Calculated properties

4H-SiC (space group P63mc) | DFT-HSE06 | calculated max. energy gap near EF 3.228 eV | calculated occupied-unoccupied gap 3.228 eV [experiment: band gap = 3.26 eV (4H, indirect)]
elpasolite cesium sodium yttrium fluoride, point defect Lu(Y), 1/4 substitution | HSE06@PBE | calculated max. energy gap near EF 9.381 eV | calculated occupied-unoccupied gap 9.381 eV
WMoS4 (space group P-6m2), P substituting for S (next to 3 Mo), 6.25% P | DFT-PBE | calculated max. energy gap near EF 0.574 eV | calculated occupied-unoccupied gap 0.000 eV [experiment: undoped WMoS4 (alloy, P63/mmc): band gap = 1.4 eV (photoluminescence at ambient conditions)]
InAl2GaO6 (space group R3, rhombohedral) | DFT-HSE06 | calculated max. energy gap near EF 4.901 eV | calculated occupied-unoccupied gap 4.901 eV
manganese(II) bromide (MnBr2), ultrathin sheet | DFT-HSE06 | calculated max. energy gap near EF 4.087 eV | calculated occupied-unoccupied gap 4.087 eV | largest single-site spin moment (m_max) 4.572 Bohr magnetons
calcium nitride chloride (Ca2NCl) (space group R-3m, rhombohedral), point defect Ge(N), 1/7 substitution | DFT-PBE | calculated max. energy gap near EF 1.105 eV | calculated occupied-unoccupied gap 0.000 eV
gamma-InSe (space group R3m) | HSE06@PBE | calculated max. energy gap near EF 0.779 eV | calculated occupied-unoccupied gap 0.779 eV [experiment: band gap = 1.29 eV (γ)]
ordered Si0.5Ge0.25Sn0.25 (space group R3m, rhombohedral), point defect As(Sn), 1/7 substitution | AM05 | calculated max. energy gap near EF 0.220 eV | calculated occupied-unoccupied gap 0.000 eV
ScIn3Al2N6 (space group P3m1, trigonal) | DFT-HSE06 | calculated max. energy gap near EF 1.882 eV | calculated occupied-unoccupied gap 1.882 eV
SrBe3O4 (space group P-62c, hexagonal), point defect V(O)^0 (3-fold site), 48-atom simulation cell | HSE06@PBE | calculated max. energy gap near EF 2.774 eV | calculated occupied-unoccupied gap 2.723 eV
Sc6InN7 (space group C2/m) | optB86b-vdW | calculated max. energy gap near EF 0.503 eV | calculated occupied-unoccupied gap 0.503 eV
Mg2TiGeO6 (space group R3, rhombohedral) | DFT (LDA) | calculated max. energy gap near EF 3.280 eV | calculated occupied-unoccupied gap 3.280 eV
YSc2InN4 (space group P2/m, monoclinic) | DFT-HSE06 | calculated max. energy gap near EF 1.873 eV | calculated occupied-unoccupied gap 1.873 eV
B2 potassium chloride (space group Pm-3m, cubic) | DFT-HSE06 | calculated max. energy gap near EF 6.394 eV | calculated occupied-unoccupied gap 6.394 eV [experiment: KCl (Fm-3m): band gap = 8.7 eV]
ordered Sn0.2Ge0.8Te (space group R3m, rhombohedral) | r2SCAN+rVV10 | calculated max. energy gap near EF 0.531 eV | calculated occupied-unoccupied gap 0.531 eV
ScGe2NbO8 (space group I-4), Sb substituting for Ge (site 1 of 2), 1 in 4 | r2SCANh | calculated max. energy gap near EF 2.501 eV | calculated occupied-unoccupied gap 0.000 eV
TaNbO5 (space group Pm, monoclinic) | HSE06@PBE | calculated max. energy gap near EF 3.647 eV | calculated occupied-unoccupied gap 3.647 eV
Na14Mn2O9 (space group P-3, trigonal), point defect H(O) (site 3 of 3), 1/9 substitution | HSE03 (remark: doubtful: the moment doesn't fit the electron count, so bands are partly filled on this k-mesh) | calculated max. energy gap near EF 1.665 eV | calculated occupied-unoccupied gap 0.000 eV | net magnetic moment of the simulation cell (spin only) 9.5 Bohr magnetons | largest single-site spin moment (m_max) 4.435 Bohr magnetons
GeSi2O6 (space group C2, monoclinic), point defect Ga(Ge), 1/4 substitution | DFT-r2SCAN | calculated max. energy gap near EF 5.184 eV | calculated occupied-unoccupied gap 0.000 eV
α-Si3N4 (space group P31c), Ce substituting for Si (site 2 of 2), 1 in 12 | r2SCANh | calculated max. energy gap near EF 3.125 eV | calculated occupied-unoccupied gap 3.125 eV [experiment: undoped Si3N4 (P31c): optical gap = 5.6 eV (powder, diffuse reflectance edge)]
ordered GaSe0.75S0.25 (space group P3m1, trigonal), point defect Si(Ga) (site 3 of 4), 25% Si-doped | r2SCAN+D3(BJ) | calculated max. energy gap near EF 0.412 eV | calculated occupied-unoccupied gap 0.000 eV
LiInSnO4 (space group Pmc21, orthorhombic) | PBE0 | calculated max. energy gap near EF 4.145 eV | calculated occupied-unoccupied gap 4.145 eV
ordered Ge0.25Si0.75O2 (space group C2, monoclinic) | PBE0 | calculated max. energy gap near EF 7.311 eV | calculated occupied-unoccupied gap 7.311 eV
Mg2SnS4 (space group Pnma), Au substituting for Mg (site 1 of 2), 1 in 8 | DFT-r2SCAN | calculated max. energy gap near EF 0.626 eV | calculated occupied-unoccupied gap 0.366 eV [experiment: undoped Mg2SnS4 (orthorhombic, Pnma): band gap = 2.05 eV (approximate)]